Simulation summary

Q: What does r2SCAN+rVV10 give for Zr2VC3 in I4/mmm (at the lattice parameters of Zr2TiC3)?
A: The DOS near EF (about ±0.2 eV) is 0.392 states/eV per atom.

Q: What does HSE06 give for MgCd2S2Se in I-4m2 (+0.8% (001) biaxial strain)?
A: The calculated minimum direct band gap is 2.406 eV.

Q: What does r²SCAN give for In5GaAs3PSb2 in P1 (-2.4% (010) biaxial strain) (remark: doubtful: the gap is so narrow that the bands may be crossed or inverted)?
A: The calculated minimum direct band gap is 0.105 eV.

Task: estimate the PBEsol result for Mg2Cd2ZnS5 in I-4m2.
Answer: elastic stiffness coefficient c13 55.14 GPa, elastic stiffness coefficient c33 78.12 GPa, elastic stiffness coefficient c44 28.12 GPa, isotropic Poisson ratio (VRH) 0.357, polycrystalline longitudinal sound velocity 4.937 km s⁻¹ and polycrystalline transverse sound velocity 2.328 km s⁻¹

Q: What does rVV10 give for Sn2TiSe4Te2 in C2/m (remark: doubtful: it relaxed to a cell whose proportions differ from the given one's by over 8%)?
A: The B0 is 25 GPa.

Task: estimate the PBEsol result for 8H-SiC (P = 6 GPa).
Answer: lowest optical phonon frequency at Γ (imaginary shown as negative) 109.6 cm⁻¹, mean electronic dielectric constant ε∞ 7.098, n_avg (long-wavelength limit, mean over directions) 2.664 and birefringence Δn (ne − no) 0.040
As measured, SiC (8-layer polytype, P63mc) has a size of the birefringence of 0.0377 (doped, at 584 nm, interference fringes in a prism). As measured, SiC (moissanite) at ambient pressure has a refractive index of 2.65 (single crystal, synthetic gemstone). As measured, SiC (phase not stated) at ambient pressure has an electronic permittivity of 6.7 (table mostly at 300 K).

Task: estimate the PBEsol result for Y2HfTi3Ir4 in C222 (remark: without LO-TO splitting).
Answer: top zone-centre optical mode 323 cm⁻¹

Q: What does HISS give for Ti2Rh4SiGe in Cmmm (remark: without LO-TO splitting)?
A: The top zone-centre optical mode is 379 cm⁻¹.

Q: What does HSEsol give for PtPd2Cu in P4/mmm?
A: The DOS near EF (about ±0.2 eV) is 0.662 states/eV per atom, the mean Fermi speed is 5.230 10⁵ m/s, the Hill-averaged shear modulus GH is 60.14 GPa, the E_Hill is 164.9 GPa, the elastic stiffness coefficient c11 is 264.5 GPa and the elastic stiffness coefficient c12 is 165.3 GPa.

Task: estimate the MACE-MPA-0 (machine-learned potential) result for YAg2GaS4 in I-4 (at the lattice parameters of ScAg2GaS4).
Answer: lowest optical phonon frequency at Γ (imaginary shown as negative) 13.27 cm⁻¹

Q: What does PBEsol give for SrAl2SnO6 in R3?
A: The Hill-averaged shear modulus GH is 94.29 GPa, the E_Hill is 237.1 GPa, the elastic stiffness coefficient c11 is 343.2 GPa, the elastic stiffness coefficient c12 is 123.4 GPa, the elastic stiffness coefficient c13 is 70.57 GPa and the elastic stiffness coefficient c33 is 269.9 GPa.

Q: What does r²SCAN give for Ag2MnPbTe4 in I-42m?
A: The formation enthalpy is -0.2 eV atom⁻¹.

Task: estimate the RPA@r2SCAN result for ZnSc2SnN4 in I-4.
Answer: formation enthalpy -0.9 eV atom⁻¹

Q: What does r²SCAN give for CaCd2Sb2 in P-3m1 (at 4 GPa)?
A: The lowest optical phonon frequency at Γ (imaginary shown as negative) is 53.38 cm⁻¹.

Task: estimate the LDA result for FeNi2Ge in Fm-3m.
Answer: average volume per atom 11 Å^3/atom

Task: estimate the HISS+SOC result for HfZr4Ag in P4/mmm.
Answer: calculated energy gap 0.0 eV